First-principles data

| compound | space group | expt. | theory | result |
|---|---|---|---|---|
| trigonal Nb2Na2Se3O | P3m1, #156 | - | LDA | calculated electronic band gap 0.45 eV |
| TiSe2 | P63/mmc | TiSe2 (P-3m1): volume = 21.60 Å³/atom (diffraction) | r2SCAN+rVV10 | volume 22.3 A^3/atom |